First-principles data

1. ordered Ge0.5Si0.5C (space group P6_3mc, hexagonal): B3LYP calculated E_gap 3.89 eV
2. Pb2SnTiO6 (space group P4mm): GW (G0W0@PBE) calculated E_gap 2.41 eV
3. rhombohedral LaAlO3, +1% equibiaxial strain in (0001): r2SCAN0 calculated E_gap 6.72 eV; vs lab value: unstrained LaAlO3 (perovskite, R-3c): band gap 5.6 eV
4. In4AlBN6 (space group P3m1), at 4 GPa: HSE06@PBE calculated E_gap 1.15 eV
5. GeSi2 (space group P-3m1, trigonal), ε_[1-100] = -2.4%, uniaxial: HSE06@PBE calculated E_gap 0.79 eV
6. Hf2ZrSe6 (space group P-3m1, trigonal), -1% equibiaxial strain in (0001): optB88-vdW calculated E_gap 0.16 eV
7. CdZn2S3 (space group P3m1, trigonal), ε_[11-20] = -1.5%, uniaxial: DFT (PBE) calculated E_gap 1.33 eV
8. NaInI2O6 (space group Pc, monoclinic): r2SCAN meta-GGA (remark: doubtful: the cell's symmetry or starting geometry may have kept it from a lower structure) calculated E_gap 1.06 eV
9. Hf2TiMoSi4 (space group Pm), +2% biaxial strain in the (001) plane: revPBE calculated E_gap 0.00 eV
10. low quartz (SiO2), ε_[0001] = +1.5%, uniaxial: HSE06@PBE calculated E_gap 7.64 eV; vs lab value: unstrained SiO2 (quartz, P3121): band gap 9.0 eV (approximate)
11. AuBiS2 (space group P3m1, trigonal): SCAN calculated E_gap 0.00 eV
12. BiSbSTe2, freestanding sheet, strained -0.5% along both in-plane axes: HSE06 hybrid DFT calculated E_gap 1.21 eV
13. Hf2PtZn (space group P4mm): DFT-LDA calculated E_gap 0.00 eV
14. MgAg2SiTe4 (space group I-4): HSE06@PBE calculated E_gap 1.65 eV
15. ordered W0.5Mo0.5O3 (space group P4/mmm, tetragonal), at 10 gigapascals: DFT-LDA calculated E_gap 0.00 eV
16. cubic perovskite BaTiO3, ε_[001] = +2%, uniaxial: HSE06 hybrid DFT calculated E_gap 3.13 eV; vs lab value: unstrained BaTiO3 (Pm-3m): band gap 3.41 eV (thermal gap from high-temperature equilibrium conductivity (above 600 C), conductivity minimum vs PO2)
17. Ba2CaTi3O9 (space group P4/mmm, tetragonal), constrained to the Ba2SrTi3O9 lattice: DFT (PBEsol) calculated E_gap 1.79 eV
18. CdBi4Te7 (space group P-3m1, trigonal): rev-vdW-DF2 calculated E_gap 0.28 eV
19. In3AlGa2N6 (space group P31m, trigonal): PBE0 calculated E_gap 2.54 eV
20. Cu2GaAlO4 (space group P2/m, monoclinic): GW (G0W0@PBE) calculated E_gap 2.61 eV; vs lab value: CuAl0.5Ga0.5O2 (alloy, R-3m): band gap 2.84 eV (optical absorption)
21. NbRu2IrO8 (space group Cmm2): DFT-LDA calculated E_gap 0.00 eV
22. Hf3N4 (space group I-43d, cubic): PBE0 calculated E_gap 3.61 eV; vs lab value: Hf3N4 (cubic Th3P4 type, I-43d): band gap 1.8 eV (nearly direct; spectroscopy combined with theory, soft X-ray spectroscopy)
23. ordered SnS1.25Se0.75 (space group Cm, monoclinic), under uniaxial strain of +1.6% in the [100] direction, other dimensions fixed: DFT (PBEsol) calculated E_gap 0.48 eV; vs lab value: unstrained SnS1.25Se0.75 (alloy, P-3m1): optical gap 1.71 eV (300 K, piezoreflectance)
24. ScGaSb2 (space group P3m1), on the lattice of AlGaSb2: HSE06 hybrid DFT calculated E_gap 1.28 eV